Compound, Space group, experimental value, Theory, Remark, Result
alpha-beryllium dichloride, -, -, r2SCAN+rVV10, -, theoretical least direct gap 7.21 eV
RuIn3, P42/mnm, -, DFT (r2SCAN), -, theoretical least direct gap 0.77 eV
alpha-trizinc diphosphide, -, "band gap = 1.5 eV (300 K, direct)", DFT (r2SCAN), -, theoretical least direct gap 0.68 eV
MgO, P63/mmc, "MgO (rock salt, Fm-3m): band gap = 7.7 eV", DFT (r2SCAN), -, theoretical least direct gap 5.17 eV
YbAl3(BO3)4, R32, -, DFT (r2SCAN), -, theoretical least direct gap 0.42 eV; theoretical band gap with spin-orbit coupling 0.45 eV
Y₆MgSi₂S₁₄, P3, "Y6MgSi2S14 (hexagonal, P63): band gap = 2.26 eV", DFT (r2SCAN), -, theoretical least direct gap 2.63 eV
AsSe₂, C2/m, -, r2SCAN+rVV10, -, theoretical least direct gap 1.19 eV
GdAgSe₂, I4₁md, -, r2SCAN+rVV10, -, theoretical least direct gap 0.99 eV
ScSeS, C2/m, -, DFT (r2SCAN), -, theoretical least direct gap 1.12 eV
Bi₃ScO₆, R3̄, -, DFT (r2SCAN), -, theoretical least direct gap 2.98 eV; theoretical band gap with spin-orbit coupling 2.56 eV
SrGaAlSe4, P4/nbm, -, r2SCAN+rVV10, -, theoretical least direct gap 2.60 eV
Sr₂MnGe₂O₇, P4̄2₁m, "band gap = 3.5 eV (powder, diffuse reflectance)", r2SCAN+U, -, theoretical least direct gap 2.51 eV
AuAlS₂, R3̄m, -, DFT (r2SCAN), -, theoretical least direct gap 2.49 eV; theoretical band gap with spin-orbit coupling 1.93 eV
Mg₂SnSe₄, Pnma, -, r2SCAN+rVV10, -, theoretical least direct gap 1.94 eV; theoretical band gap with spin-orbit coupling 1.74 eV
gunningite (ZnSO₄·H₂O), -, -, DFT (r2SCAN), -, theoretical least direct gap 5.25 eV
Ba3Nb2O2(PO4)4, P-1, -, DFT (r2SCAN), -, theoretical least direct gap 3.71 eV
cesium magnesium triiodide, P6₃/mmc, "band gap = 4.8 eV (CsNiCl3 type, approximate value)", r2SCAN+rVV10, -, theoretical least direct gap 3.75 eV; theoretical band gap with spin-orbit coupling 3.54 eV
Ba(O₂)₃, C2/c, -, DFT (r2SCAN), -, theoretical least direct gap 0.28 eV
La3Re2O10, C2/m, -, DFT (r2SCAN), -, theoretical least direct gap 0.63 eV; theoretical band gap with spin-orbit coupling 0.45 eV
Bi(SO₄)F, C2/m, -, DFT (r2SCAN), -, theoretical least direct gap 4.80 eV; theoretical band gap with spin-orbit coupling 3.84 eV
Na₆O(SO₄)₂, Fm3̄m, -, DFT (r2SCAN), -, theoretical least direct gap 3.68 eV
Ca₁₀(PO₄)₆Se, P3̄, -, DFT (r2SCAN), -, theoretical least direct gap 4.19 eV
Cs₃Tb₂Br₉, R3̄c, -, r2SCAN+rVV10, 4f levels left out, theoretical least direct gap 4.39 eV
Sr₂InF₇, P2₁/c, -, DFT (r2SCAN), -, theoretical least direct gap 6.05 eV
Ca₂ZnP₂, Cmc2₁, -, DFT (r2SCAN), -, theoretical least direct gap 1.59 eV
Mg₃Cr₂Si₃O₁₂, Ia3̄d, -, r2SCAN+U, -, theoretical least direct gap 4.00 eV
Zn₂GeSiAs₄, I4̄2m, -, DFT (r2SCAN), -, theoretical least direct gap 0.16 eV
CuZrTiO₅, P2₁2₁2₁, -, DFT (r2SCAN), -, theoretical least direct gap 1.62 eV
Gd2W4O15, P21/c, -, DFT (r2SCAN), -, theoretical least direct gap 4.43 eV; theoretical band gap with spin-orbit coupling 4.33 eV
Tl2TiTeO6, R3, -, r2SCAN+rVV10, -, theoretical least direct gap 1.39 eV; theoretical band gap with spin-orbit coupling 1.36 eV
Ce₂AuP₂O, P1̄, -, DFT (r2SCAN), -, theoretical least direct gap 0.20 eV; theoretical band gap with spin-orbit coupling 0.07 eV
In₃SbS₆, P2₁/m, -, r2SCAN+rVV10, -, theoretical least direct gap 1.88 eV; theoretical band gap with spin-orbit coupling 1.82 eV